First-principles data

* Ca2CdO6Se in Fm-3m: BEEF-vdW electron effective mass m* 0.22 mₑ
* Ge2IrNi in P21/c, (001)-plane biaxial strain: -2.25%: r2SCAN d_max from Ge to its first coordination shell 2.962 Å, relative change in the (001) interplanar spacing 2.030 %
* L10 titanium monoaluminide: GW (G0W0@PBEsol) DOS near EF (about ±0.2 eV) 0.857 states/eV per atom, ⟨vF⟩ 3.975 10⁵ m/s
* nickel monotelluride in I4/m: SevenNet-l3i5 (machine-learned potential) G_Hill 18.95 GPa, Young's modulus E in the Hill approximation 52.56 GPa, elastic modulus C11 87.98 GPa, elastic modulus C12 73.34 GPa, elastic modulus C13 59.16 GPa, elastic modulus C33 145.8 GPa
* Cs2HfLi2S4 in C222: HSE06 theoretical min. direct gap 4.478 eV, orientationally averaged effective hole mass (harmonic average) 1.321 mₑ
* Ca3In3O14Sn2V in P321: r2SCAN (remark: doubtful: two programs disagree under PBEsol) median optical transition energy 6.819 eV
* BiIn2Pd4SbZr4 in I-4: MS0 theoretical min. direct gap 0.552 eV
* HfS8SnV2 in P2/m, antiferromagnetic order between adjacent (001) planes: SCAN+rVV10 (remark: doubtful: it includes the strain energy of another functional's geometry) energy relative to the solution obtained from ferromagnetic initial spins 5.34 meV per V atom
* OPRuY in P4/nmm, (001)-plane biaxial strain: +0.5%: SevenNet-0 (machine-learned potential) strain-induced change in total energy 0.733 meV/atom, average of the two in-plane principal stresses (tension taken as positive) 1.491 GPa
* Be4NaSb3 in R-3m: PBEsol atomic volume 19.9 A^3/atom
* MnGe3SSe3 in Cm: PBEsol (remark: not the ground state) ρ 5.548 g cm⁻³, average nearest-neighbor distance ⟨dNN⟩ 2.638 Å, lattice constant a 12.75 Å, lattice parameter b 3.854 Å, c-axis lattice parameter 6.701 Å, interaxial angle β in the conventional cell 99.98 deg
* AlGaLi2Se4 in I-4: HSE06 ΔEf -1.15 eV/atom
* BiS2 in C2/m, -1.6% uniaxial strain along [001]: r²SCAN+D3(BJ) theoretical band gap Eg 1.29 eV [measured: BiS2 (monoclinic high-pressure phase, C2/m): band gap = 1.1 eV (powder, UV-Vis-NIR spectroscopy)]
* AuZn5 in P-62m: r2SCAN (remark: doubtful: two programs disagree under PBEsol) optical constant n at 193 nm 0.591
* Ag2PdY3 in P4/mmm: r²SCAN+rVV10 (remark: doubtful: it includes the strain energy of another functional's geometry) ΔEf -0.52 eV/atom
* Ga4HfZn2Zr in I4/mmm, (110)-plane biaxial strain: -0.5%: r2SCAN relative change in the (110) interplanar spacing 0.300 %
* PtS6Se2Zr3 in R-3m: HSE06 theoretical band gap Eg 1.03 eV
* Pb5Se5Te in C2/m: PBEsol DOS near EF (about ±0.4 eV) 0.569 states/eV per atom
* Pb5Se2Te3 in Immm: HSE06 theoretical min. direct gap 0.964 eV
* BaI4V in P2/m, 120-degree spiral spin configuration: LDA+U theoretical band gap Eg 2.17 eV
* Co3Si in P63/mmc: r²SCAN+rVV10 atomic volume 10.1 A^3/atom
* FeCoSe in P-3m1: LDA ΔEf -0.05 eV/atom
* TiSeO in P31, on the lattice of GeSeO: TASK orientationally averaged effective hole mass (harmonic average) 1.137 mₑ
* V6CrOsRu4 in Immm: HSE06 ΔEf -0.32 eV/atom